[r²SCAN] Li2O (space group Fm-3m): relative permittivity ε_r (electronic contribution, averaged over directions) = 2.736 [lab value: electronic permittivity = 2.68 (infrared reflectivity)]
[PBEsol] anatase titanium dioxide (space group I41/amd): relative permittivity ε_r (electronic contribution, averaged over directions) = 6.717, direction-averaged n(0) = 2.592, optical birefringence (extraordinary minus ordinary) = -0.113 [lab value: electronic permittivity = 6.25 (anatase, single crystal, from square of refractive index), refractive index = 2.554 (anatase, at 589 nm), size of the birefringence = 0.0732 (anatase, at 589 nm, 298 K)]
[PBEsol] strontium titanate (space group P4mm): relative permittivity ε_r (electronic contribution, averaged over directions) = 6.265, direction-averaged n(0) = 2.503 [lab value: SrTiO3 (Pm-3m): refractive index = 2.49 (average index, visible); SrTiO3 (cubic perovskite, Pm-3m): electronic permittivity = 5.1 (single crystal, ellipsometry)]
[r²SCAN] ScBN2 (space group Pmc21): relative permittivity ε_r (electronic contribution, averaged over directions) = 6.693, direction-averaged n(0) = 2.587
[PBEsol] SnTiSr2O6 (space group I4/m): relative permittivity ε_r (electronic contribution, averaged over directions) = 4.984, direction-averaged n(0) = 2.233, optical birefringence (extraordinary minus ordinary) = 0.018
[r²SCAN] GeSi5N8 (space group Pm): relative permittivity ε_r (electronic contribution, averaged over directions) = 4.117, direction-averaged n(0) = 2.029
[PBEsol] GaAl2In3P3As3 (space group Cm) (remark: doubtful): relative permittivity ε_r (electronic contribution, averaged over directions) = 11.30, direction-averaged n(0) = 3.361
[PBE] BaTaSbO6 (space group P312): relative permittivity ε_r (electronic contribution, averaged over directions) = 3.788, direction-averaged n(0) = 1.946, optical birefringence (extraordinary minus ordinary) = -0.247
[PBE] ScCu2InO4 (space group P-3m1) (remark: doubtful): relative permittivity ε_r (electronic contribution, averaged over directions) = 5.643
[PBEsol] CdMg5S6 (space group P31m): relative permittivity ε_r (electronic contribution, averaged over directions) = 4.385, direction-averaged n(0) = 2.094, optical birefringence (extraordinary minus ordinary) = 0.024
[LDA] Al2Ga2InAs5 (space group Imm2) (remark: doubtful): relative permittivity ε_r (electronic contribution, averaged over directions) = 12.63, direction-averaged n(0) = 3.554
[PBEsol] cesium magnesium fluoride (space group Pm-3m): relative permittivity ε_r (electronic contribution, averaged over directions) = 2.492, direction-averaged n(0) = 1.579, optical birefringence (extraordinary minus ordinary) = 0.000
[PBEsol] ordered Hf0.75Ti0.25O2 (space group I-42m): relative permittivity ε_r (electronic contribution, averaged over directions) = 5.468, direction-averaged n(0) = 2.338, optical birefringence (extraordinary minus ordinary) = -0.133
[PBE] LiNiO6I (space group P312) (remark: doubtful): relative permittivity ε_r (electronic contribution, averaged over directions) = 6.405, direction-averaged n(0) = 2.531
[r²SCAN] Zr3Si3N8 (space group R3): relative permittivity ε_r (electronic contribution, averaged over directions) = 6.482, direction-averaged n(0) = 2.546, optical birefringence (extraordinary minus ordinary) = -0.053
[PBEsol] ordered Sc0.5Ga0.5N (space group P3m1): relative permittivity ε_r (electronic contribution, averaged over directions) = 6.500
[PBEsol] Ga2Ag2SeS3 (space group C2) (remark: doubtful): relative permittivity ε_r (electronic contribution, averaged over directions) = 8.081, direction-averaged n(0) = 2.843
[PBEsol] Cu2RbCsO4 (space group Amm2) (remark: doubtful): relative permittivity ε_r (electronic contribution, averaged over directions) = 3.986, direction-averaged n(0) = 1.996
[PBE] WTeMo2O12 (space group I4mm) (remark: doubtful): relative permittivity ε_r (electronic contribution, averaged over directions) = 6.675, direction-averaged n(0) = 2.584
[PBEsol] yttrium scandate (space group R-3): relative permittivity ε_r (electronic contribution, averaged over directions) = 4.518, direction-averaged n(0) = 2.126, optical birefringence (extraordinary minus ordinary) = -0.072
[LDA] ordered AlAs0.75P0.25 (space group P-43m) (remark: doubtful): relative permittivity ε_r (electronic contribution, averaged over directions) = 9.353, direction-averaged n(0) = 3.058
[PBE] GeC2N4 (space group Pn-3m): relative permittivity ε_r (electronic contribution, averaged over directions) = 2.444, direction-averaged n(0) = 1.563, optical birefringence (extraordinary minus ordinary) = 0.000
[PBEsol] SnZn3MgSiO8 (space group R3m): relative permittivity ε_r (electronic contribution, averaged over directions) = 4.332, direction-averaged n(0) = 2.081, optical birefringence (extraordinary minus ordinary) = 0.023
[PBEsol] ZnMg2CdO4 (space group Amm2): relative permittivity ε_r (electronic contribution, averaged over directions) = 3.891, direction-averaged n(0) = 1.972